First-principles data

| crystal | space group | case | functional | remark | electron band mass [mₑ] | expt. |
|---|---|---|---|---|---|---|
| Mg2SnGeO6 | R3 | - | GGA-PBEsol | - | 0.31 | - |
| Ga2GeSiO7 | Cm | - | PBE+D3(BJ) | - | 0.33 | - |
| SnTi3Se8 | P-4 | - | r²SCAN | - | 1.74 | - |
| ordered YGa1.5Al1.5N4 | Pm | constrained to the In2Ga3Al3N8 lattice | GGA-PBEsol | - | 0.25 | - |
| ZnSe | R3m | - | GGA-PBEsol | - | 0.09 | ZnSe (zincblende): electron mass = 0.17 m_e (density-of-states) |
| Pb3HfTi2O9 | Pm | - | GGA-PBE | doubtful | 1.04 | - |
| CdZnTe2 | P-4m2 | +2.4% biaxial strain in the (110) plane | PBE+D3(BJ) | - | 0.07 | - |
| ordered SrHf0.5Zr0.5O3 | C2/m | - | GGA-PBEsol | - | 0.60 | - |
| LaBiCr2O6 | R3 | 5 GPa | GGA-PBE | - | 0.53 | - |
| Y2AsPO8 | I-42d | - | GGA-PBEsol | - | 0.86 | - |
| Ga2AlPAs2 | Pm | (001) plane strained biaxially by -2% | GGA-PBE | - | 0.17 | - |
| SnPbO2 | Cmc21 | (001) plane strained biaxially by +1.5% | vdW-DF-C09 | - | 0.23 | - |
| AlSi2TaO8 | I-4m2 | - | GGA-PBE | - | 1.31 | - |
| MgPb3O4 | I4mm | - | LDA | - | 0.49 | - |
| ordered MgGe0.5Si0.5N2 | P21 | - | optB88-vdW | - | 0.32 | - |
| Pb2ZrSnO6 | Pmm2 | (001) plane strained biaxially by +1% | GGA-PBE | - | 0.45 | - |
| double perovskite MgBa2TeO6 | - | constrained to the MgPb2TeO6 lattice | GGA-PBE | - | 0.35 | - |
| LiGaMo2O8 | P-1 | (010) plane strained biaxially by -1.2% | r²SCAN | - | 5.53 | - |
| ordered K0.5Li0.5TaO3 | R3 | uniaxially strained by +3% along [0001] | GGA-PBE | - | 0.74 | - |
| KSnF3 | Pm-3m | - | GGA-PBEsol | doubtful | 0.39 | - |
| ordered Rb0.5K0.5Br0.5I0.5 | P4/mmm | (001) plane strained biaxially by +1.2% | GGA-PBE | - | 0.37 | - |
| ZnS | P3m1 | +2.4% (0001) biaxial strain, out-of-plane dimension fixed | GGA-PBE | - | 0.16 | unstrained ZnS (phase not stated): electron mass = 0.28 m_e (at Γ) |
| ZrOS | I-4m2 | - | r2SCAN+rVV10 | - | 0.22 | - |
| BeMnSeS | Pmm2 | - | BLYP | not the ground state; doubtful | 1.52 | - |
| beta-BiI | C2/m | +3% biaxial strain in the (001) plane | revPBE+D3 | - | 0.20 | BiI (C2/m): electron mass = 0.15 m_e (2.6e+18 carriers per cm³, in the basal plane, Shubnikov-de Haas cyclotron mass) |
| monoclinic InGaO3 | C2/m | +1.6% biaxial strain in the (001) plane, other dimensions held | LDA | - | 0.19 | - |
| ordered Mg0.25Zn0.75O | P3m1 | (0001) plane strained biaxially by +1.5% | r²SCAN | - | 0.24 | - |
| PbCdSe2 | R3m | - | PBEsol+D3(BJ) | - | 0.47 | - |
| AgPO3 | R3m | - | GGA-PBE | - | 0.48 | - |
| TiSiO4 | Cc | - | PBE+U | doubtful | 4.91 | - |
| Y2ScAlO6 | P-6m2 | - | MS2 | - | 0.90 | - |
| ordered Ga0.5Al0.5N | P3m1 | (0001) plane strained biaxially by -0.8% | GGA-PBEsol | - | 0.26 | - |